At the DFT-PBEsol level, BaFe2ZrO6 (space group R3) (remark: doubtful) shows an electron band mass of 5.71 m0.

At the revPBE level, orthorhombic Ca3Zn4P4 (space group Immm) (at the lattice parameters of Ca3Zn4As4) shows an electronic density of states near the Fermi level (within about 0.4 eV) of 0.178 states/eV per atom.

According to DFT-PBE, rhombohedral CuBiTe2 (space group R3m) (at a pressure of 1 GPa) has a length of lattice vector a of 4.411 Å, a cell length c of 23.21 Å, a crystallographic density Dx of 6.720 g cm⁻³, an average distance from each atom to its closest neighbor of 2.718 Å, a shortest bond length from Cu to its first coordination sphere of 2.559 Å and a d_max from Cu to its first coordination shell of 2.700 Å.

At the DFT (LDA) level, hexagonal PtMoS2Te2 (space group P-6m2) shows an electronic density of states near the Fermi level (within about 0.2 eV) of 0.544 states/eV per atom.

According to DFT-PBE, Li2TeO3 (space group Cc) (+1% biaxial strain in the (100) plane) (remark: doubtful) has a reciprocal of the direction-averaged inverse hole effective mass of 2.425 m0.

According to SevenNet-l3i5 (machine-learned potential), trigonal AgAuCu2Sn4 (space group P3m1) (remark: without LO-TO splitting) has a highest Γ-point phonon frequency of 184 cm^-1.

At the SevenNet-0 (machine-learned potential) level, cubic LaSnRuTiO6 (space group F-43m) shows a lowest ω_opt(Γ) (< 0 if imaginary) of -199.6 cm^-1.

According to MACE-MPA-0 (machine-learned potential), cubic FePtNi2 (space group Fm-3m) has an elastic stiffness coefficient c11 of 167.0 GPa, an elastic stiffness coefficient c12 of 213.0 GPa and an elastic stiffness coefficient c44 of 107.0 GPa.

At the vdW-DF-cx level, hexagonal ZrSeTe (space group P6_3mc) shows a cell volume per atom of 27.8 Å³/atom.

At the SevenNet-0 (machine-learned potential) level, W4MoN5 (space group P-6m2) shows a cell volume per atom of 10.4 Å³/atom.

At the DFT-PBE level, rhombohedral Co3NiSi8 (space group R-3m) ((10-10) biaxial strain, ε = +1%) shows a cell volume per atom of 13.0 Å³/atom.

According to GFN1-xTB (tight binding), WMo3S8 (space group Imm2) (remark: doubtful: it relaxed to a cell whose proportions differ from the given one's by over 8%) has an electron band mass of 0.83 m0.

According to AM05, rhombohedral ZnGeAs2 (zinc germanium diarsenide) (space group R3m) has an electronic density of states near the Fermi level (within about 0.2 eV) of 0.160 states/eV per atom and a mean Fermi speed of 4.708 10⁵ m/s.

According to HSE06@PBE, GeSi5 (space group P3m1) (-2% biaxial strain in the (0001) plane) has a computed band gap of 0.90 eV.

At the DFT-PBEsol level, tetragonal Ba2ScNbO6 (space group P4/mmm) (uniaxially strained by +3% along [110], zero transverse strain) shows an energy relative to the unstrained structure of 10.39 meV/atom and a tension-positive uniaxial stress of 8.235 GPa.

According to DFT-PBE, a sheet of Pb3SO6 has a reciprocal of the direction-averaged inverse hole effective mass of 1.235 m0.

At the DFT-PBEsol level, hexagonal HfRuN2 (space group P-6m2) (at the lattice parameters of HfZrN2) shows an average distance from each atom to its closest neighbor of 2.262 Å and an average distance from the Ru site to its 6 nearest neighbors of 2.268 Å.

At the DFT-PBEsol level, orthorhombic Hf3GeO8 (space group Cmmm) shows a crystallographic density Dx of 8.701 g cm⁻³, an average distance from each atom to its closest neighbor of 1.983 Å, a length of lattice vector a of 6.679 Å, a cell parameter along the b axis of 6.700 Å, a cell length c of 6.279 Å and an average distance from the Hf site to its 6 nearest neighbors of 2.078 Å.

According to DFT-PBEsol, MnP-type platinum monogermanide ((001) biaxial strain, ε = +1%) has a length of lattice vector a of 5.797 Å, a cell parameter along the b axis of 3.739 Å, a cell length c of 6.022 Å, a crystallographic density Dx of 13.62 g cm⁻³, an average distance from each atom to its closest neighbor of 2.492 Å and a shortest bond length from Ge to its first coordination sphere of 2.492 Å. When PtGe (Pnma) is measured, a = 5.732, b = 3.701, c = 6.088 Å (diffraction, on the paper's own axes).

At the optB88-vdW level, Hg3Bi2 (space group Pn-3m) shows a computed band gap of 0.00 eV.

At the PBE+D3(BJ) level, tetragonal Cu2ZnSnO4 (space group P4mm) shows an enthalpy of formation of -0.73 eV/atom.

According to DFT-PBE, orthorhombic NbZr2O6 (space group Immm) has an electronic density of states near the Fermi level (within about 0.2 eV) of 0.657 states/eV per atom, a shear modulus (VRH average) of 97.39 GPa and a VRH-averaged elastic modulus E of 257.8 GPa.

At the DFT-PBEsol level, Pt2InP (space group Pmn21) (-1% uniaxial strain along [001]) shows a length of lattice vector a of 3.518 Å, a cell parameter along the b axis of 6.468 Å, a cell length c of 5.903 Å, a crystallographic density Dx of 13.25 g cm⁻³, an average distance from each atom to its closest neighbor of 2.455 Å and a shortest bond length from P to its first coordination sphere of 2.365 Å.

At the MACE-MPA-0+D3(BJ) (machine-learned potential) level, monoclinic Hg3S2Te (space group C2) (P1 atomic arrangement with 13% mixed pairs) shows a shear modulus (VRH average) of 12.27 GPa, a VRH-averaged elastic modulus E of 31.42 GPa, a Γ-point frequency of the computational cell's topmost phonon branch of 332.2 cm^-1, a configurational energy relative to the ordered C2 structure containing 27% unlike pairs of -1.606 meV/atom, a νH of 0.280 and a longitudinal acoustic velocity (polycrystalline average) of 2.190 km s⁻¹.

According to PET-OMat-S (machine-learned potential), Ag2In3 (space group C2/m) (at 0.5 GPa) (remark: doubtful: it relaxed to a cell whose proportions differ from the given one's by over 8%) has a cell volume per atom of 22.7 Å³/atom.

At the PET-OMat-S (machine-learned potential) level, zincblende aluminum monophosphide (uniaxial [110] strain of -4.5%) (remark: without LO-TO splitting) shows a highest Γ-point phonon frequency of 443 cm^-1. Experimentally, unstrained AlP (F-43m) has a zone-centre TO phonon of 440 cm⁻¹ (300 K).

According to DFT (r2SCAN), theta-aluminum(III) oxide (space group C2/m) ((001) biaxial strain, ε = -3%) has a computed band gap of 5.76 eV. Experimentally, unstrained Al2O3 (θ, C2/m) has a band gap of 7.4 eV.

According to DFT-PBE, wurtzite gallium(III) antimonide (uniaxial [0001] strain of -0.5%) has an energy relative to the unstrained structure of 0.270 meV/atom and a tension-positive uniaxial stress of -0.482 GPa.

According to DFT-PBE, trigonal MgHgZn2S4 (space group P3m1) (P3m1 atomic arrangement with 30% mixed pairs) has a configurational energy relative to the ordered P3m1 structure containing 20% unlike pairs of 0.653 meV/atom.

At the optB88-vdW level, rhombohedral LiAlTe2 (lithium aluminum ditelluride) (space group R-3m) shows a computed min. direct gap of 0.623 eV.

According to DFT (r2SCAN), tetragonal WMoO6 (space group P4/mmm) (at a pressure of 8 GPa) has a computed band gap of 0.22 eV.

At the PET-OMat-S (machine-learned potential) level, CoNi3Ge2Si2 (space group Pm) shows a B0 of 157 GPa.